Calculated properties

According to SevenNet-0 (machine-learned potential), SnTa3CGe3 (Cm) (remark: doubtful: it relaxed to a cell whose proportions differ from the given one's by over 8%; without LO-TO splitting) has a highest Γ-point phonon frequency of 656 cm-1.
At the PBEsol level, TiNb4VN6 (Pmm2) shows a calculated bandgap energy of 0.00 eV.
At the PBEsol level, copper cadmium titanium sulfide (Cu2CdTiS4) (I-42m, #121) (ε_biax = -1.5% in the (110) plane) shows a lattice strain Δd/d_0 of the (110) planes of 1.695 %.
At the PBE level, silver copper mercury iodide (AgCuHgI4) (P222, #16) (ε_biax = -1% in the (001) plane) shows a longest center-to-vertex distance in the Ag coordination polyhedron of 2.858 Å and a lattice strain Δd/d_0 of the (001) planes of 1.197 %.
According to PBEsol+D3(BJ), aluminum nitride (AlN) (at 10 GPa) has an average volume per atom of 9.8 Å3/atom. In the lab, AlN (P63mc) at ambient pressure shows a volume of 10.43 Å³/atom (diffraction).
At the r2SCAN level, akimotoite (MgSiO3) (at 2.5 GPa) (remark: doubtful) shows a m_h* (harmonic average over directions) of 2.355 m_0.
At the PET-OMat-S (machine-learned potential) level, ordered TiGe0.25Si1.75 (C2, #5) (+1.2% [001] uniaxial strain) shows an average volume per atom of 14.5 Å3/atom.
According to MACE-MPA-0 (machine-learned potential), Ge2AlTaO6 (P4/mmm, #123) has an average volume per atom of 12.0 Å3/atom.
According to PBE0, ordered InTe0.5S0.5 (Fmmm, #69) (+0.8% [001] uniaxial strain) has a calculated bandgap energy of 0.95 eV.
According to PBE, cubic PbTiO3 (Pm-3m) has a calculated bandgap energy of 1.64 eV.
According to optB88-vdW, LaGeNO2 (I212121, #24) (remark: doubtful: it includes the strain energy of another functional's geometry) has a ΔH_f of -2.02 eV per atom.
According to revPBE, Ga6P5As (P-4m2, #115) (+1% uniaxial deformation along [100], cell otherwise fixed) has a calculated direct gap E_g,dir of 1.571 eV.
According to PBE, cubic perovskite CaTiO3 has an incompressibility of 177 GPa. Experiment gives CaTiO3 (Pnma) a bulk modulus of 175 GPa (ultrasonic interferometry).
At the PBEsol level, cadmium tin selenide (Cd3SnSe4) (Cmmm, #65) shows a ΔH_f of -0.47 eV per atom.
According to rVV10, Ga4TeSe3 (P3m1) (+2.25% uniaxial strain along [11-20]) has a strain energy of 2.766 meV/atom and a uniaxial tensile stress (negative in compression) of 1.423 GPa.
At the PBE level, NiCoPtAl3 (P4mm) shows a unit cell dimension a of 2.873 Å, a c lattice constant of 9.351 Å, a ρ of 8.469 g/cm3 and a mean NN distance of 2.527 Å.